[evGW0@r²SCAN] Ca3SiO (space group Pnma), at 4.5 GPa: theoretical bandgap = 0.75 eV; vs observed: Ca3SiO (Pnma) at ambient pressure: band gap 0.87 eV (powder, diffuse reflectance)
[SOGGA] Ag3Sr (space group Pmmn): ΔE_f = -0.12 eV per atom
[optB88-vdW] TaHf2TiSi4 (space group Pmmm): average DOS within approximately ±0.2 eV of the Fermi level = 0.515 states/eV per atom
[DFT-HSE06] Fe2RuPb3O9 (space group P4/mmm): maximum local spin moment = 3.923 μ_B
[DFT (LDA)] zinc nitride (Zn3N2) (space group P-3m1): volume per atom = 10.4 Å^3/atom
[mBEEF] Sn6CO2 (space group P-31m): volume per atom = 20.0 Å^3/atom
[DFT-PBEsol] InScO3 (space group R-3): volume per atom = 13.1 Å^3/atom
[PET-OMat-S (machine-learned potential)] Zn5Cd2S7 (space group R3m): minimum optical phonon frequency ω_min at the Γ point (imaginary modes negative) = 30.55 1/cm
[BEEF-vdW] HgZnSSe (space group P63mc) (remark: without LO-TO splitting): top zone-centre optical mode = 303 1/cm
[PBEsol+DMFT] ZnPtNbLi (space group F-43m): theoretical bandgap = 0.34 eV
[DFT-PBEsol] B2 CdAg, biaxially strained by +2.25% in the (001) plane: average DOS within approximately ±0.2 eV of the Fermi level = 0.252 states/eV per atom, average band velocity magnitude at E_F = 15.24 10⁵ m/s, average in-plane stress (tensile positive) = -0.241 GPa
[PET-OMat-S+D3(BJ) (machine-learned potential)] As2SSe2 (space group R-3m), +2.4% [11-20] uniaxial strain: strain-induced change in total energy = 3.088 meV atom⁻¹, uniaxial stress (tension positive) = 1.877 GPa
[DFT-r2SCAN] CoIrScGe (space group F-43m), 5 GPa: average DOS within approximately ±0.2 eV of the Fermi level = 0.284 states/eV per atom, average band velocity magnitude at E_F = 5.289 10⁵ m/s, spin polarisation in the vicinity of the Fermi level = 83.29 %, maximum local spin moment = 1.269 μ_B
[DFT (LDA)] SrAs (space group C2/m) (remark: doubtful: the average over energy may be far from the value at the Fermi level itself, and can even change the other way): average DOS within approximately ±0.2 eV of the Fermi level = 0.530 states/eV per atom
[DFT-PBEsol] Al2Ba2P2O (space group I4/mmm), with the lattice vectors of Ba2Sc2P2O: theoretical bandgap = 0.00 eV
[DFT-HSE06] TaLi7O6 (space group R3) (remark: doubtful): electron effective mass = 2.40 m_0